First-principles data

## Bi$_{2}$SO$_{6}$ (space group C2/c)
HSE06 results
V/N: 13 A^3/atom

## CuLaSTe (space group P2$_{1}$/c)
r²SCAN results
V/N: 24 A^3/atom
measured: volume = 23.46 Å³/atom (153 K, diffraction)

## SrCu4Sn2 (space group I4/mcm)
r²SCAN results
V/N: 18 A^3/atom

## HgSiS (space group Pmn2$_{1}$)
PET-OMAD-S (machine-learned potential) results
V/N: 20 A^3/atom

## As$_{2}$Se$_{3}$ (space group C2/m)
PET-OMat-S+D3(BJ) (machine-learned potential) results
V/N: 23 A^3/atom
measured: volume = 23.13 Å³/atom (diffraction)

## Fe6Co5Ni (space group P-3m1)
SevenNet-l3i5 (machine-learned potential) results
V/N: 12 A^3/atom

## HfTl$_{2}$Br$_{2}$I$_{4}$ (space group C2/m)
HSE06 results
V/N: 40 A^3/atom

## ordered In$_{0.5}$Ga$_{0.5}$S$_{0.5}$Se$_{0.5}$ (space group Cm)
r2SCAN+D3(BJ) results
V/N: 24 A^3/atom

## Mo$_{5}$W$_{4}$ (space group I4/mmm)
r2SCAN+SOC results
V/N: 16 A^3/atom

## PtPdFe$_{2}$Ti$_{4}$Sb$_{4}$ (space group I-4)
HSE06 results
V/N: 18 A^3/atom

## CoCrVTa (space group I4/mmm)
PET-OMat-S (machine-learned potential) results
V/N: 13 A^3/atom

## Rh$_{9}$TaPu$_{2}$ (space group P-3m1)
PBEsol results
V/N: 15 A^3/atom

## ordered CdS$_{0.2}$Se$_{0.8}$ (space group C2/m)
PET-MAD-S 1.6 (machine-learned potential) results
V/N: 22 A^3/atom

## Sn5Se5S (space group C2/m)
PBEsol results
V/N: 26 A^3/atom

## Al$_{4}$SeS$_{3}$Cl$_{4}$ (space group P3m1)
PET-MAD-S 1.6+D3(BJ) (machine-learned potential) results
V/N: 24 A^3/atom

## Zn5SSe3Te (space group R3m)
r²SCAN results
V/N: 23 A^3/atom